Computed values

Within PET-OMAD-S (machine-learned potential), TiO2 (P6222) is found to have an atomic volume of 19.6 Å³/atom. As measured, TiO2 (P42/mnm) has a volume of 10.39 Å³/atom (300 K, diffraction). NaCl-type scandium bismuthide was studied in PBEsol (remark: without LO-TO splitting), where its highest Γ-point phonon frequency equals 195 cm-1. Within PBE, InGa5P3Sb3 (Cm) (remark: doubtful: it includes the strain energy of another functional's geometry) is found to have a formation energy from the elements of -0.19 eV/atom. WTi₂ intermetallic (I4/mmm, #139) ((001) biaxial strain, ε_∥ = +1.5%, ε_⊥ = 0) was studied in PET-OMAD-S (machine-learned potential), where its energy difference ΔE with respect to the unstrained lattice equals 6.808 meV per atom and its direction-averaged in-plane stress σ_ip (positive for tension) equals 4.415 GPa.